DFT results

| compound | symmetry | theory | result | experiment |
|---|---|---|---|---|
| BiCdNa2KO | Cmcm, no. 63 | r2SCAN+rVV10 | shear modulus 11 GPa; Young's modulus 29 GPa | - |
| Tm2Cr2O7 | P21 | r2SCAN+U | B0 155 GPa | - |
| Ti2SrH6 | P21/c, no. 14 | r2SCAN+rVV10 | mean atomic volume 10 Å³/atom | - |
| VNbO5 | Cm, no. 8 | r2SCAN | B0 123 GPa | - |
| Sc2Sn2O5 | C2/c | r2SCAN+rVV10 | ρ 4.89 g cm⁻³; energy relative to competing phases 69 meV/atom; crystal binding energy relative to isolated atoms 6.05 eV atom⁻¹ | - |
| (210) Sn2AuCs surface | Fd-3m, no. 227 | r2SCAN | specific surface energy 0.3 J/m^2 | - |
| cesium oxide | P-3m1, no. 164 | r2SCAN+rVV10 | mean atomic volume 32 Å³/atom | Cs2O (R-3m): volume = 33.10 Å³/atom (diffraction) |
| SnSi3 | C2, no. 5 | r2SCAN | formation energy 0.1 eV atom⁻¹ | - |